Computed values

At the LAK level, Ti3HfN2 in Amm2 shows a density of states within about 0.4 eV of the Fermi level of 0.439 states/eV per atom.
At the LDA level, a two-dimensional crystal of PtSnS2Se2 in P2/m (1 monolayer) shows an ionization potential of 6.12 eV.
At the SevenNet-0 (machine-learned potential) level, a Hf_Ta⁰ center in NbTaHfC3 in Imm2 (30-atom supercell, referenced to the pure elements) shows a formation energy of -0.74 eV.
At the PBE+D3(BJ) level, a two-dimensional crystal of MoWS3Se in Pm (3 ML) (remark: doubtful) shows an ionization potential of 5.61 eV.
At the LDA level, HfTiN2 in Pmmn shows a density of states within about 0.2 eV of the Fermi level of 0.356 states/eV per atom.
At the PET-OMAD-S (machine-learned potential) level, MoSi3C4 in P3m1 shows a bulk modulus of 213 GPa.
According to WC, the (110) face of B1 magnesium selenide (thickness t = 3.9 Å) (remark: doubtful: it includes the strain energy of another functional's geometry) has a surface energy of 0.58 J/m2.
At the PBE level, CoNi3Ge2Si2 in Pm shows a volume of 12.8 Å³/atom.
At the PBEsol level, the (001) face of K (potassium metal) in Im-3m (thickness t = 7.8 Å) shows a work function of 2.16 eV. Experiment gives K (bcc, Im-3m) a work function of 2.24 eV.
At the r2SCAN level, the (0001) face of beta-silicon nitride (thickness t = 5.9 Å) shows a calculated smallest direct gap of 2.781 eV. When bulk Si3N4 (Fd-3m) is measured, the band gap is 4.85 eV (powder, soft X-ray emission and absorption).
According to HSE06@PBE, a two-dimensional crystal of Ga2TeSe in Cm (2 ML) (remark: doubtful) has an electron affinity of 3.73 eV.
According to PBEsol, the (10-11) surface of ThCu2 in P6/mmm (10.1 Å film) has a work function of 3.24 eV.
At the PBE+D3(BJ) level, a two-dimensional crystal of TiZrTe4 in P2/m (1 monolayer) shows a formation energy of -0.63 eV/atom.
At the r2SCAN level, Nb4Zr3HfN8 in P-6m2 shows a density of 8.634 g/cm³, a mean distance to the nearest neighbour of 2.228 Å, a lattice constant a of 6.115 Å, a lattice constant c of 5.559 Å, a mean distance from Hf to its 6 nearest neighbours of 2.266 Å and a mean distance from Zr to its 6 nearest neighbours of 2.284 Å.
According to PBE, the (100) face of HfO2 (hafnium dioxide) in Pca2_1 (thickness t = 10.4 Å) (remark: doubtful: it includes the strain energy of another functional's geometry) has a surface energy of 1.13 J/m2.
According to HSE06, the (100) face of In3PAsSb in Imm2 (thickness t = 4.3 Å) has a calculated smallest direct gap of 1.767 eV.
According to PBEsol, the (100) surface of BaTa2O6 in Pbam (6.1 Å film) has an ionization potential of 5.69 eV.
At the PBE+D3(BJ) level, a V_Se⁰ center (next to 2 Ti and 1 Zr) in TiZrSe4 in P2/m (referenced to the elemental phases, 24 atoms per supercell, biaxial ε_∥ = +2.4% in (100)) shows a formation energy of 2.12 eV.
At the r2SCAN level, the (110) face of CoMn in Pm-3m (thickness t = 9.9 Å) shows a work function of 4.51 eV.
According to PBE+D3, a V_Al⁰ center (next to 1 Al and 3 S) in Al2SeS in P-6m2 ((0001) biaxial strain ε = +1.5% (indexed on the ordered crystal's axes), 32 atoms per cell, elemental reference states) (remark: doubtful: it includes the strain energy of another functional's geometry) has a formation energy of 2.78 eV.
According to MACE-MPA-0 (machine-learned potential), FeSeS in Pmn2_1 has a lowest optical phonon at the zone centre (negative if imaginary) of 132.1 cm⁻¹.
According to r2SCAN, an As_Sn center (site 1 of 2) in SnGe3 in Pmn2_1 (substitution level 1/8) has a lattice constant a of 4.166 Å, a lattice constant b of 13.57 Å, a lattice constant c of 7.241 Å, a mean distance from the doped site to its 4 nearest neighbours of 2.540 Å and a change in volume per atom of -0.712 %.
At the PBE+D3(BJ) level, a V_S⁰ center (site 1 of 3) in WNbS3Se in P3m1 (24-atom supercell, referenced to the pure elements) shows a formation energy of 3.83 eV.
At the PBE level, As substituting for Ge (next to 3 Ir and 6 Pd) in IrPdGe in P31m (1 in 9) shows a lattice constant a of 6.469 Å, a lattice constant c of 3.842 Å, a mean distance from the doped site to its 9 nearest neighbours of 2.670 Å and a change in volume per atom of 0.129 %.
At the PBE+D3(BJ) level, β-indium monoselenide shows a lattice constant a of 4.020 Å, a lattice constant c of 16.71 Å, a density of 5.503 g/cm³, a mean distance to the nearest neighbour of 2.655 Å and a mean spacing of the layers of 8.355 Å. As measured, InSe (P63/mmc) has a = 4, c = 16.62 Å (β, exfoliated flakes, X-ray diffraction) and a density of 5.55 g/cm³ (hexagonal).
At the PBE level, NbTiSrBaO6 in F-43m (remark: doubtful: it includes the strain energy of another functional's geometry) shows a formation energy of -3.00 eV/atom.
According to PBE, a two-dimensional crystal of Lu3LaTe12 (remark: doubtful) has a density of states within about 0.4 eV of the Fermi level of 0.269 states/eV per atom.
According to PBE, In3CuNi2 in Cmmm (remark: doubtful: the average over energy may be far from the value at the Fermi level itself, and can even change the other way) has a density of states within about 0.4 eV of the Fermi level of 0.467 states/eV per atom.
At the r2SCAN+D3(BJ)-ATM level, the (11-20) face of wurtzite indium(III) phosphide in P6_3mc (thickness t = 8.4 Å) shows a calculated band gap of 1.88 eV. Experiment gives InP (P63mc) a band gap of 1.42 eV (nanostructure, 300 K, photoluminescence).
According to PBE+rVV10L, the (100) face of Al4CuRu in P4/nmm (thickness t = 8.3 Å) (remark: doubtful: it includes the strain energy of another functional's geometry) has a surface energy of 1.44 J/m2.
At the PBEsol level, a B_i⁰ center in MoW2N3 in R32 (24-atom host supercell) shows a density of states within about 0.4 eV of the Fermi level of 0.431 states/eV per atom.
At the HSE06@PBE level, the (11-20) face of 2H-gallium(III) arsenide (thickness t = 8.1 Å) shows an electron affinity of 3.57 eV. In the lab, GaAs (F-43m) shows an electron affinity of 4.07 eV (300 K).